Calculated properties

At the HSE06 hybrid DFT level, rubidium zinc tin telluride (Rb2ZnSnTe4) (I-42m) (-1.5% uniaxial strain along [001]) shows a volume of 36.0 Å³/atom.
At the HSE06 hybrid DFT level, IrAl8 intermetallic (I4/mmm) (-1.5% biaxial strain in the (110) plane) shows a theoretical band gap of 0.00 eV.
At the r2SCAN meta-GGA level, Ga4Al2As3Bi3 (P3m1) shows a formation energy of -0.18 eV/atom.
At the DFT (PBEsol) level, HfIr intermetallic (P4/mmm) (on the lattice of NbIr) shows a theoretical band gap of 0.00 eV.
According to HSE06 hybrid DFT, calcium lanthanum oxide (CaLa2O4) (Cmcm) has a density of 5.465 g/cm³, a mean distance to the nearest neighbour of 2.380 Å, a lattice constant a of 3.488 Å, a lattice constant b of 11.72 Å, a lattice constant c of 11.35 Å and a mean distance from the Ca site to its 2 nearest neighbours of 2.317 Å.
At the PET-MAD-S 1.6 (machine-learned potential) level, Sn5C3Si2 (Imm2) shows a lowest optical phonon at the zone centre (negative if imaginary) of -640.8 cm⁻¹.
According to DFT-LDA, Ag2CuIn4 intermetallic (C2/m) (at 3 GPa) has a density of states within about 0.2 eV of the Fermi level of 0.360 states/eV per atom.
In the lab, HgTe (F-43m) at ambient pressure shows a volume of 33.70 Å³/atom (diffraction). According to WC, NaCl-type mercury telluride (at 3 GPa) has a volume of 26.0 Å³/atom.
At the M11-L level, lithium vanadium selenide (LiVSe2) (R3m) (+1.5% biaxial strain in the (0001) plane) (remark: doubtful: the gap is so narrow that the bands may be inverted) shows a hole mass (harmonic mean over directions) of 1.783 m_e.
At the MS0 level, In4AlN5 (Cm) (-0.5% biaxial strain in the (001) plane) shows a theoretical smallest direct gap of 0.288 eV.
According to HSE06 hybrid DFT, LuTaO4 (Cmc21) (+3% uniaxial strain along [001]) has a theoretical band gap of 5.05 eV.
At the r2SCAN+D3(BJ) level, titanium platinum selenide (Ti2PtSe6) (C2/m) shows a density of states within about 0.2 eV of the Fermi level of 0.094 states/eV per atom.